Simulation summary

Mg11As4Se5 (space group R-3m, rhombohedral) | DFT (r2SCAN) | magnetic moment: 0.0 μB per atom
SrSmInSeS3 (space group Pnma, orthorhombic) | r²SCAN+rVV10 | formation energy: -1.9 eV per atom
Mg5Pt6Hg (space group P4/mmm, tetragonal), (001) face | DFT (r2SCAN) (remark: on (001), next to Hg) | barrier to splitting gaseous H2S in r2SCAN: 0.19 eV | barrier to splitting adsorbed H2S in r2SCAN: 0.45 eV | transition-state energy for splitting H2S in r2SCAN: 0.19 eV | energy of H2S's fragments side by side in r2SCAN: -0.02 eV
BaLuHO2 (space group Imma, orthorhombic) | r²SCAN+U ΔSCF, scaled to measurement | estimated energy of Ce³⁺'s lowest 4f-5d absorption: 1.95 eV
Sr8Sb5Br (space group I-4, tetragonal), (110) face | r²SCAN+rVV10 | surface energy: 0.7 J/m²
rock-salt ScSe (space group Fm-3m) | DFT (r2SCAN) | formation energy: -1.8 eV per atom
Sc2CrZr3N6 (space group P2/m, monoclinic) | DFT (r2SCAN) | density: 6.10 g/cm³ | cohesive energy: 6.61 eV/atom | states at Fermi level: 0.214 per eV per atom
malayaite (CaSnSiO5) | r²SCAN+rVV10 | volume: 12 Å³ per atom; vs experiment: volume = 12.16 Å³/atom (diffraction)
RbLuO2 (space group R-3m, rhombohedral) | hybrid DFT (HSE06) | calculated band gap: 5.0 eV
MgAu2 (space group I4/mmm, tetragonal) | DFT (r2SCAN) | shear modulus: 22 GPa | Young's modulus: 62 GPa
V3B4S (space group P-6m2, hexagonal) | DFT (r2SCAN) | mean surface energy of the equilibrium shape: 1.50 J/m² | flatness of the equilibrium shape: 2.08 | elongation of the equilibrium shape: 1 | sphericity of the equilibrium shape: 0.85 | formation energy of a 5 nm particle: -0.707 eV per atom
SrCeGd11Cu3O24 (space group P-1), (1-10) surface | DFT (r2SCAN) | surface energy: 0.8 J/m²
Fe8Ga (space group P-3m1, trigonal), (20-23) face | DFT (r2SCAN) | surface energy: 2.3 J/m²
Sm3Au3Sb4 (space group I-43d) | DFT (r2SCAN) | bulk modulus: 85 GPa
GeS (space group I4/m, tetragonal) | r²SCAN+rVV10 | calculated band gap: 0.4 eV; vs experiment: GeS (orthorhombic): band gap = 1.6 eV (indirect)
Bi2HfO4S (space group P4/mmm, tetragonal) | DFT (r2SCAN) | shear modulus: 45 GPa | Young's modulus: 120 GPa
Li2HgCl4 (space group Fd-3m, cubic), (100) face | r²SCAN+rVV10 (remark: about 0.5 eV more on a face of like energy) | semilocal ionisation energy: 7.63 eV | semilocal electron affinity: 4.76 eV
ThHfN2Te (space group I-4m2, tetragonal) | DFT (r2SCAN) | formation energy: -1.8 eV per atom
SrMg3Pt2 (space group P6/mmm, hexagonal) | DFT (r2SCAN) | magnetic moment: 0.0 μB per atom
Co2HfSi (space group Cmcm) | DFT (r2SCAN) | formation energy: -0.6 eV per atom
PbSnI6 (space group P-3m1, trigonal) | r²SCAN+rVV10 | volume: 46 Å³ per atom
ZnB2O4 (space group I-4), (100) surface | DFT (r2SCAN) | surface energy: 1.3 J/m²
ScInTe2 (space group R-3m), compare: mixture | LDA against the same mixture relaxed again | energy in LDA above the mixture of its competing phases: 9 meV per atom
CaMgW2N4 (space group P-3m1) | DD-r²SCANH with spin-orbit coupling | excess of the least direct gap over the band gap by DD-r2SCANH: 0.59 eV
Hf17Ge18 (space group P21) | DFT-PBEsol | bulk modulus: 131 GPa
Mo3Au2N2 (space group P-3m1, trigonal) | DFT (r2SCAN) | formation energy: -0.2 eV per atom
(SF6)(F2) (space group C2/c, monoclinic) | DD-r²SCANH | calculated band gap: 12.1 eV
Mg6NiFeO8 (space group I4/mmm, tetragonal) | r²SCAN+U | bulk modulus: 173 GPa
Cs2La2Ti3O10 (space group I4/mmm) | r²SCAN+U+rVV10 | density: 5.78 g/cm³ | energy above competing phases: -11 meV/atom
ZnSnP2 (space group R-3m, rhombohedral) | r²SCAN+rVV10 | calculated least direct gap: 0.50 eV | calculated band gap with spin-orbit coupling: 0.48 eV; vs experiment: ZnSnP2 (I-42d): band gap = 1.66 eV; ZnSnP2 (chalcopyrite, I-42d): band gap = 1.66 eV (at Γ)
Ba2VI6 (space group P21/c), (10-2) surface | r²SCAN+U+rVV10 | surface energy: 0.2 J/m²
ScAsO3 (space group R-3, rhombohedral) | DFT (r2SCAN) | bulk modulus: 34 GPa